Simulation summary

HSE06 gives hexagonal CeCuSi (P6_3/mmc, #194) a magnetization M of 0.34 μB per atom. Experiment gives it a saturation moment per atom of 0.4 μB (powder, 4.2 K, magnetization to 35 T extrapolated to zero field). r²SCAN predicts that Ti2MoCo (P4/mmm) has a magnetization M of 0.12 μB per atom. mBEEF predicts that EuZnSi (P63/mmc) has a magnetization M of 2.34 μB per atom. PBEsol gives Ti2ZnCdMg4 (P4/mmm) (1 + 1 superlattice) (remark: not the ground state; doubtful) a magnetization M of 0.02 μB per atom. BLYP gives TiAu5 (Cmmm) a magnetization M of 0.15 μB per atom. optB88-vdW predicts that orthorhombic SrCoPdGa (Pmm2, #25) (superlattice, 1/1 stacking) has a magnetization M of 0.25 μB per atom. PBEsol gives hexagonal NpAlGa (P6/mmm, #191) (superlattice, 2/2 stacking) a magnetization M of 1.17 μB per atom. TM gives trigonal Rh6FeIr (P-3m1, #164) (superlattice, 2/2 stacking) a magnetization M of 0.55 μB per atom. PBEsol gives tetragonal CoIrAl2 (P4/mmm, #123) (superlattice, 3/3 stacking) a magnetization M of 0.06 μB per atom. OFR2 gives tetragonal Gd2SbO2 (I4/mmm, #139) a magnetization M of 2.79 μB per atom. r²SCAN gives tetragonal MnFeNi4Ga2 (P4/mmm, #123) a magnetization M of 1.11 μB per atom. HSE03 predicts that a free-standing 2D crystal of NpO2F2 (bilayer, 0° twist, O atop F) has a magnetization M of 0.20 μB per atom.